Simulation summary

DFT-r2SCAN predicts that SrHfPdAs2 [I-4m2] has an atomic volume of 22.9 A^3/atom.
BEEF-vdW gives WC-type ZrSe [P-6m2] an atomic volume of 20.4 A^3/atom.
TM gives tetragonal ScTaAg [#129] an atomic volume of 19.0 A^3/atom.
PET-OMAD-S (machine-learned potential) gives trigonal MgCd2O3 [#156] an atomic volume of 14.7 A^3/atom.
r²SCAN+SOC predicts that tetragonal MoPb2 [#140] has an atomic volume of 22.6 A^3/atom.
DFT-r2SCAN gives tetragonal Cs2Na2SeTe [#99] an atomic volume of 37.1 A^3/atom.
OFR2 predicts that MoP [Cmcm] has an atomic volume of 13.9 A^3/atom. When MoP (P-6m2) is measured, the volume is 14.35 Å³/atom (diffraction).
r²SCAN+D3(BJ) gives triclinic NbTe2Br2 [#2] (+4.5% isotropic strain within the (001) plane) an atomic volume of 31.2 A^3/atom.
SevenNet-0 (machine-learned potential) gives tetragonal ordered Hg0.8Zn0.2S [#119] an atomic volume of 25.6 A^3/atom.
DFT (LDA) gives CsTlZrBr6 [R3] an atomic volume of 30.9 A^3/atom.
DFT-r2SCAN predicts that tetragonal Pd5CdP [#123] has an atomic volume of 15.5 A^3/atom.
PET-OMat-S (machine-learned potential) gives orthorhombic TaRuIrAl [#47] an atomic volume of 15.1 A^3/atom.
r²SCAN0 gives Cs2PdO2 [Cmc21] an atomic volume of 20.4 A^3/atom.
DFT-PBEsol predicts that ScNiAs [F-43m] (-1.5% biaxial strain in the (001) plane) has an atomic volume of 15.6 A^3/atom.
r²SCAN+rVV10+SOC gives trigonal ScGa4AlSb6 [#156] an atomic volume of 29.6 A^3/atom.
PET-MAD-S 1.6 (machine-learned potential) gives trigonal GaAl2As3 [#156] (-1% isotropic strain within the (10-10) plane) an atomic volume of 22.6 A^3/atom.